DFT results

| crystal | symmetry | case | method | remark | result | lab value |
|---|---|---|---|---|---|---|
| CaO (calcium oxide) | - | at 8 GPa | r²SCAN | - | melting point 3811 K | CaO (Fm-3m) at ambient pressure: melting point 2910 °C (relative to alumina at 2042 C, solar furnace freezing point) |
| CuAu-ordered Ga0.5Al0.5As | - | -1% biaxial strain in the (001) plane | PBEsol+D3 | - | computed band gap 0.86 eV | - |
| Hf3NbC4 | Pm-3m | at 8 GPa | GGA-PBE | - | computed band gap 0.00 eV | - |
| ordered Mg0.2Zn0.8O | R3m | - | GGA-PBE | - | mean electron mass 0.17 electron masses | - |
| MnZn4S5 | P3m1 | - | GGA-PBE | - | computed band gap 0.41 eV | - |
| ordered BaZr0.5Ti0.5O3 | Fm-3m | - | r²SCAN | - | computed smallest direct gap 2.936 eV | - |
| Sr2PbZr3O9 | P4/mmm | at 4 GPa | HSE | - | computed band gap 4.19 eV | - |
| monteponite (cadmium oxide) | - | - | LDA+U | - | volume 12.4 Å³ per atom | volume 12.94 Å³/atom (diffraction) |
| AgCuIn | P3m1 | - | RPBE | - | energy of formation 0.10 eV per atom | - |
| 4H-silver | - | - | GFN1-xTB (tight binding) | - | shear modulus (Hill average) 25.39 GPa; Young's modulus (Hill average) 70.84 GPa; elastic constant C11 146.4 GPa; elastic constant C12 98.69 GPa; elastic constant C13 90.56 GPa; elastic constant C33 160.1 GPa | Ag (fcc, Fm-3m): shear modulus 29 GPa, Young's modulus 83 GPa |
| AgFeOTe | R3m | - | GGA-PBE | not the ground state | density 6.490 g/cm³; mean distance to the nearest neighbour 2.453 Å; lattice constant a 3.209 Å; lattice constant c 26.45 Å; mean distance from the Te site to its 15 nearest neighbours 3.599 Å | - |
| GeSi2O6 | C2 | -0.8% uniaxial strain along [001] | HSE06@PBE | - | computed band gap 6.50 eV | - |
| IrCo7 | P-6m2 | -1.5% biaxial strain in the (0001) plane | GGA-PBEsol | - | strain normal to the (0001) plane 0.865 % | - |
| ordered MoSe1.5Te0.5 | P3m1 | +1.2% biaxial strain in the (0001) plane | PBE+D3(BJ) | doubtful: the gap is so narrow that the bands may be inverted | mean electron mass 0.72 electron masses | - |
| ZnN2H4Se | P21 | - | GGA-PBEsol | - | volume 11.0 Å³ per atom | - |
| Li9Sn4 | P63/mmc | +1.6% biaxial strain in the (0001) plane, other dimensions held | PET-MAD-S 1.6 (machine-learned potential) | - | energy relative to the unstrained cell 2.392 meV/atom; mean in-plane stress, positive in tension 1.226 GPa | - |